Simulation summary

Experimentally, unstrained Cu2ZnGeTe4 (I-42m) has c = 11.848 Å (reported as stannite, Cu/Zn disorder likely, X-ray diffraction). Experimentally, unstrained Cu2ZnGeTe4 (stannite, I-42m) has a density of 6.067 g/cm³ (300 K, X-ray). With r2SCAN meta-GGA, we obtain for stannite Cu2ZnGeTe4 (+1% biaxial strain in the (100) plane) a unit-cell parameter c of 12.11 Å, a ρ_calc of 5.867 g cm⁻³, a mean nearest-neighbor separation of 2.587 Å, a minimum first-shell coordination distance d_min of Te of 2.562 Å, a maximum distance from Te to its first-shell neighbors of 2.674 Å and a strain along the (100) plane normal of -1.099 %.
With PBE+D4, we obtain for As2SeTe2 (space group R-3m) a Voigt–Reuss–Hill shear modulus of 29.36 GPa, an E_VRH of 72.07 GPa, a ΔE relative to C2/m of -89.00 meV/atom and a Voigt-Reuss-Hill Poisson ratio ν_VRH of 0.227.
When unstrained NaAlH4 (I41/a) is measured, the density is 1.24 g/cm³ (298 K). When unstrained NaAlH4 (scheelite type, I41/a) is measured, a = 5.024, c = 11.353 Å. With DFT (PBE), we obtain for tetragonal sodium aluminum hydride (-1.5% biaxial strain in the (001) plane) a unit-cell edge length a of 4.923 Å, a unit-cell parameter c of 11.21 Å, a ρ_calc of 1.320 g cm⁻³, a mean nearest-neighbor separation of 1.758 Å, a minimum first-shell coordination distance d_min of Al of 1.638 Å and a maximum distance from Al to its first-shell neighbors of 1.638 Å.
Calculations on ordered Ga0.5Al0.5P (space group P3m1) with DFT (PBE) yield an atomic volume of 21.1 Å³ per atom.
Calculations on ordered Sn0.5Ge0.5 (space group P63/mmc) with DFT (PBE) yield a density of states within about 0.2 eV of the Fermi energy of 0.525 states/eV per atom and an average Fermi velocity of 10.53 10⁵ m/s.
Experimentally, HfO2 (P21/c) at ambient pressure has a volume of 11.53 Å³/atom (diffraction). Calculations on tetragonal hafnia (at 2.5 GPa) with DFT (PBEsol) yield an atomic volume of 10.8 Å³ per atom.
Calculations on Y2ScAlO6 (space group Fm-3m) (on the lattice of Y2FeAlO6) with DFT (PBE) yield a mean nearest-neighbor separation of 1.970 Å and an average nearest-neighbor distance at the 6-coordinate Sc site of 1.938 Å.
With r²SCAN+D3(BJ), we obtain for W2MoReS8 (space group P3m1) (+4.5% shear strain between [1-100] and [0001]) a mean nearest-neighbor separation of 2.397 Å, a minimum first-shell coordination distance d_min of W of 2.404 Å and a maximum distance from W to its first-shell neighbors of 2.409 Å.
With rev-vdW-DF2, we obtain for Janus SnSSe (space group P3m1) a ρ_calc of 5.162 g cm⁻³, a mean nearest-neighbor separation of 2.657 Å, a unit-cell edge length a of 3.776 Å, a unit-cell parameter c of 5.985 Å and an average nearest-neighbor distance at the 6-coordinate Sn site of 2.671 Å.
With Stillinger-Weber (force field), we obtain for Cd4HgS5 (space group I-4m2) (+1.5% shear strain between [100] and [001]) an E_strained − E_unstrained of 0.742 meV/atom and a shear stress σs of 0.638 GPa.
Measurements on SiO2 (P6222) find a volume of 13.23 Å³/atom (diffraction). With AM05, we obtain for β-quartz silica an atomic volume of 13.9 Å³ per atom.
Calculations on ordered In0.5Ga0.5Te (space group P-3m1) with PET-OMAD-S+D3(BJ) (machine-learned potential) yield an atomic volume of 30.3 Å³ per atom.